formula, space group, system, experimental value, method, volume per atom [Å^3/atom]
Sn3Ge4SeTe6, "Cm, no. 8", -2% isotropic strain within the (001) plane, -, PBEsol, 27.3
BaSnO2, P4mm, -1.5% biaxial strain in the (001) plane, -, PET-OMAD-S (machine-learned potential), 17.7
AuGaTe2, R-3m, at 4 GPa, -, PET-OMat-S (machine-learned potential), 23.6
hcp Ta, P63/mmc, -, "Ta (P-421m): volume 18.44 Å³/atom (295 K, diffraction)", r2SCAN, 18.5
Cs4As3Cl3, "Cm, no. 8", -2% isotropic strain within the (001) plane, -, r2SCAN, 41.2
GaN, "P63/mmc, no. 194", -, GaN (P63mc): volume 11.52 Å³/atom (diffraction), LDA, 14.8
MoW3S6Se2, "Cm, no. 8", uniaxially strained by -0.8% along [001], -, PET-OMAD-S+D3(BJ) (machine-learned potential), 17.0
NbZrC2, "P4/mmm, no. 123", -, -, r2SCAN, 12.1